## Sr2Au3GaSn4 in P-4m2, no. 115
r2SCAN results
mean Bader charge on strontium atoms: 1.45 e
mean Bader charge on gold atoms: -1.11 e
mean Bader charge on gallium atoms: -0.08 e
mean Bader charge on tin atoms: 0.12 e

## La2PtZn2 in C2/m, no. 12
r2SCAN results
interband part of Im ε(ω) at a photon energy of 0.5 eV: 94
interband part of Im ε(ω) at a photon energy of 0.75 eV: 56
interband part of Im ε(ω) at a photon energy of 1 eV: 39
interband part of Im ε(ω) at a photon energy of 1.25 eV: 31
interband part of Im ε(ω) at a photon energy of 1.5 eV: 23
interband part of Im ε(ω) at a photon energy of 2 eV: 11

## rock-salt MnN in Fm-3m, no. 225
r2SCAN results
shear modulus G: 130 GPa
E: 322 GPa
transverse contraction ratio: 0.24
crystallographic density Dx: 6.23 g/cm³
modulus of hydrostatic compression: 204 GPa
elastic anisotropy index Aᵁ: 0.04
measured: MnN (I4/mmm): bulk modulus 173 GPa (powder, X-ray diffraction in a diamond anvil cell)

## Pt3CuAs8 in R-3
r2SCAN results
interband part of Im ε(ω) at a photon energy of 0.5 eV: 14
interband part of Im ε(ω) at a photon energy of 0.75 eV: 20
interband part of Im ε(ω) at a photon energy of 1 eV: 15
interband part of Im ε(ω) at a photon energy of 1.25 eV: 16
interband part of Im ε(ω) at a photon energy of 1.5 eV: 20
interband part of Im ε(ω) at a photon energy of 2 eV: 24